Simulation summary

* CaTaRu2 (P4/mmm), 99Ru Mössbauer spectrum: r²SCAN Ru Mössbauer shift δ (w.r.t. Ru metal) -0.12 mm/s, Ru quadrupole coupling constant 0.21 mm/s, electric field gradient (EFG) Vzz at ruthenium nuclei 2.69 ×10²¹ V/m², EFG asymmetry parameter η at the Ru site 0.00
* Li₂SrCrN₃ (Pbca, No. 61): r²SCAN b-axis electron effective mass 2.5 m₀, electron effective mass along c 5.8 m₀, effective electron mass in the a direction 8.0 m₀
* Au₃Ga₂Bi (Pmmn, No. 59): r²SCAN NN Au–Ga separation 2.54 Å, NN Au–Bi separation 3.08 Å
* Hg₅TeSe₄ (P3m1, No. 156): r2SCAN+rVV10 Se 4p orbital occupancy per atom 4.9, occupied Se 4p band center relative to the Fermi level -2.98 eV
* Pt3In (P63/mmc): r²SCAN σ_abs/V for a small spherical nanoparticle in water at λ = 400–700 nm 14 μm²/μm³, σ_abs/V for a small spherical nanoparticle in water at λ = 700–1350 nm 3.8 μm²/μm³
* Ca₂TiSn₂O₈ (C2/m, No. 12): r²SCAN electron mass 4° off the c-axis 0.45 m₀, b-axis electron effective mass 0.63 m₀, electron mass in a direction 4° away from the perpendicular to the b–c plane 2.4 m₀
* Ti₂Co₃In (P3̄m1, No. 164): r²SCAN shear modulus μ 90.7 GPa, E 229 GPa, Poisson ratio 0.26, density ρ 7.83 g/cc, incompressibility K 159 GPa, universal elastic anisotropy index 0.09
* Bi₄GeS₇ (Cm, No. 8): HSE06 + spin-orbit coupling effective mass of holes mh along the highest-mass direction 2.0 m₀, hole DOS effective mass 2.0 m₀, effective density of states in the valence band at 300 K 7e+19 per cm³
* Rb₂HgO₂ (I4/mmm, No. 139): r²SCAN mean atomic volume 24.4 A^3/atom [measured: volume 24.39 Å³/atom (diffraction)]
* C₁₇H₁₁NO (Pc, No. 7): r2SCAN+rVV10 splitting of the top two valence bands 0.00 eV
* Pb(SeO₃)₂ (P2₁/c, No. 14): r2SCAN + spin-orbit coupling r2SCAN band gap with spin-orbit coupling 1.90 eV
* TaNi₂Te₂Se (P2₁/m, No. 11): r2SCAN+rVV10 g(EF) 0.50 per eV per atom